CeRuSbO (P4/nmm), on the lattice of CeRuAsO by PBEsol → net magnetic moment μ 0.14 μB per atom
iridium diselenide (R-3m, No. 166) by r²SCAN+D3(BJ) → cell volume per atom 21.1 Å³/atom [measured: IrSe2 (Pnma): volume = 19.35 Å³/atom (diffraction)]
Cs2SiH6 (Fm-3m, No. 225), uniaxial [001] strain of +1% by PBEsol → cell volume per atom 16.1 Å³/atom
CrNi6Sn (P4/mmm), +1% uniaxial strain along [001] by PBEsol → strain energy per atom 0.555 meV/atom, applied uniaxial stress (σ > 0 for tension) 1.702 GPa
SnGe2Si2 (Imm2, No. 44), uniaxial [100] strain of +1.5% by PBEsol → cell volume per atom 23.9 Å³/atom
NbAu (P4/mmm, No. 123) by r2SCAN → bulk modulus K 192 GPa
Tl3SbBr6 (Fm-3m, No. 225) by WC → formation enthalpy -0.88 eV/atom
Ti2AlRuN4 (P-6m2, No. 187) by PBEsol → formation enthalpy -0.84 eV/atom